DFT results

| crystal | symmetry | case | theory | result | measured |
|---|---|---|---|---|---|
| NaCl-type gadolinium monoarsenide | - | - | r²SCAN | enthalpy of formation -1.8 eV per atom | formation enthalpy = -74.4 kcal/mol (NaCl structure) |
| InCsCl₃ | I4/m | geometry optimized at the r²SCAN+rVV10 level | HSE | theoretical minimum direct band gap 2.69 eV | optical gap = 3.0 eV (charge-ordered distorted double perovskite, 300 K, optical absorbance) |
| CeNaP₂Se₆ | P2₁/c | - | r²SCAN | spin magnetic moment of Ce 1.01 μB | - |
| NiLuSi₃ | Cmmm | - | r²SCAN | length of lattice vector a 3.878 Å; b 20.747 Å; cell parameter along the c axis 3.883 Å | - |
| BIBO (BiBO) | - | - | HSE06+D3 | optical dielectric constant 3.24 | electronic permittivity = 3.3 (monoclinic, single crystal, along c, 300 K, polarized IR reflectivity) |
| Pd₃P₂S₈ (palladium thiophosphate) | P3̄m1 | - | r²SCAN+rVV10 | length of lattice vector a 6.882 Å; cell parameter along the c axis 7.242 Å | a = 6.836, c = 7.239 Å (trigonal, single crystal) |
| wolframite-type MgWO4 | P2/c | - | vdW-DF3-opt2 | length of lattice vector a 4.694 Å; b 5.702 Å; cell parameter along the c axis 4.941 Å; β angle 90.50 deg | a = 4.689, b = 5.675, c = 4.929 Å (on the paper's own axes) |
| In₂Te₃ (diindium tritelluride) | Imm2 | - | r²SCAN | optical dielectric constant 8.72 | - |